DFT results

crystal	symmetry	case	method	remark	result	experiment
rhombohedral KNbO3	-	(0001)-plane biaxial strain: -1%	DFT-PBEsol	-	energy relative to the unstrained structure 2.529 meV atom⁻¹; average in-plane normal stress (+ tensile, − compressive) -3.235 GPa	-
SrPtAs	P63/mmc	-3.6% uniaxial strain along [1-100], other dimensions held	DFT-PBE	-	lowest zone-centre optic mode frequency (negative when imaginary) 49.49 cm^-1	-
CoNi3Si8	R-3m	+1% uniaxial strain along [100]	DFT (LDA)	-	mean transverse normal strain -0.331 %	-
hexagonal TaWCo6	P-6m2	-	DFT-PBE	-	cell volume per atom 11.8 Å³ per atom	-
orthorhombic Cs4InVP4	I222	[010]–[100] shear strain: +6.75%	DFT-PBE	-	mean nearest-neighbour distance 2.791 Å; minimum first-shell coordination distance d_min of P 2.314 Å; maximum first-shell P–neighbour separation r_max 2.610 Å	-
hexagonal YLaCl6	P-6	(0001)-plane biaxial strain: +2%	DFT-r2SCAN	-	cell volume per atom 25.9 Å³ per atom	-
rhombohedral CdHgSeTe	R3m	-	DFT-r2SCAN	without LO-TO splitting	highest Γ-point phonon frequency 158 cm^-1	-
orthorhombic Ni4GeSi3	Amm2	(001)-plane biaxial strain: +1.5%	DFT (LDA)	-	cell volume per atom 11.6 Å³ per atom	-
wurtzite AlN	-	-	GW (G0W0@PBEsol)	-	calculated lowest direct bandgap 5.768 eV	band gap 6.2 eV (wurtzite, 300 K, direct)
hcp Cu	-	hexagonal close-packed starting structure	PET-MAD-S 1.6 (machine-learned potential)	-	cell volume per atom 11.5 Å³ per atom	Cu (Fm-3m): volume 11.81 Å³/atom (diffraction)
orthorhombic TiSiO4	Cmmm	(001)-plane biaxial strain: +1%	DFT-PBE	-	electron effective mass 0.81 mₑ	-
NaAu2	Fd-3m	-	DFT-PBE	-	a-axis length 7.940 Å; crystal density 11.06 g/cm³; mean nearest-neighbour distance 2.969 Å; minimum first-shell coordination distance d_min of Na 3.292 Å; maximum first-shell Na–neighbour separation r_max 3.438 Å	a = 7.81 Å (Cu2Mg type (C15))
GeSi4C5	P3m1	-	DFT-PBE	-	E_form -0.13 eV atom⁻¹	-
β-tridymite SiO2	P63/mmc	-	HSE06@PBE	-	calculated lowest direct bandgap 7.134 eV	SiO2 (P42/mnm): optical gap 8.75 eV (single crystal, 290 K, optical absorption threshold)
orthorhombic Ni2GaBi	Pmc21	ε_[001] = +1.2%, uniaxial	DFT (LDA)	-	cell volume per atom 15.6 Å³ per atom	-
tetragonal SiPb	I-4m2	-	DFT-PBE	-	density of states within about 0.2 eV of the Fermi energy 0.494 states/eV per atom	-
trigonal Se	P3221	(10-10)-plane biaxial strain: -3.6%	HSE06@PBE	-	calculated bandgap energy 0.93 eV	unstrained Se (P3121): band gap 1.86 eV
MgHfTiO5	Amm2	-1% biaxial strain in the (100) plane	DFT-PBEsol	-	cell volume per atom 12.1 Å³ per atom	-
orthorhombic InAsO4	Cmmm	-	MACE-MPA-0 (machine-learned potential)	-	cell volume per atom 11.5 Å³ per atom	-
CaSrTi2O6	Amm2	-3% biaxial strain in the (001) plane	PET-OMat-S (machine-learned potential)	-	energy relative to the unstrained structure 23.55 meV atom⁻¹; average in-plane normal stress (+ tensile, − compressive) -10.68 GPa	-
trigonal EuCd2As2	P-3m1	-	DFT-PBEsol	-	cell volume per atom 24.0 Å³ per atom	-
WOs2Al	Fm-3m	-	PET-OMat-S (machine-learned potential)	-	E_form -0.14 eV atom⁻¹	-
tetragonal NbZr2O6	I4/mmm	(110)-plane biaxial strain: +3.6%	DFT-PBEsol	-	cell volume per atom 11.2 Å³ per atom	-
trigonal Hf3S5Se	P3m1	-	r2SCAN+D3(BJ)-ATM+SOC	doubtful: it includes the strain energy of another functional's geometry	E_form -1.82 eV atom⁻¹	-
orthorhombic Ni4O5	Cmcm	-	LDA+U	doubtful	cell volume per atom 8.8 Å³ per atom	-
rock-salt AgBr	Fm-3m	started as rocksalt	PET-OMAD-S (machine-learned potential)	-	bulk modulus B 51 GPa	bulk modulus 40.5 GPa (300 K)
rhombohedral BeZnS2	R3m	(0001)-plane biaxial strain: +1%	AM05	-	calculated lowest direct bandgap 3.477 eV	-
In2TiAlSbAs3	Cm	-	MACE-MPA-0 (machine-learned potential)	-	lowest zone-centre optic mode frequency (negative when imaginary) 36.30 cm^-1	-
rhombohedral VO	R-3m	ε_[0001] = -1%, uniaxial	mBJ	-	magnetic moment per atom 0.00 μB/atom	-
2H-ZnS	-	(0001) biaxial strain, ε∥ = -2.4%, ε⊥ = 0	DFT-PBEsol	-	mean nearest-neighbour distance 2.282 Å; minimum first-shell coordination distance d_min of S 2.282 Å; maximum first-shell S–neighbour separation r_max 2.291 Å	-
monoclinic MgZnO2	Cm	-	DFT-r2SCAN	-	cell volume per atom 11.8 Å³ per atom	-
Hf2Zr3Ti3N8	P2/m	-3% biaxial strain in the (001) plane	vdW-DF-cx	-	density of states within about 0.4 eV of the Fermi energy 0.329 states/eV per atom; energy relative to the unstrained structure 45.13 meV atom⁻¹; average in-plane normal stress (+ tensile, − compressive) -24.02 GPa	-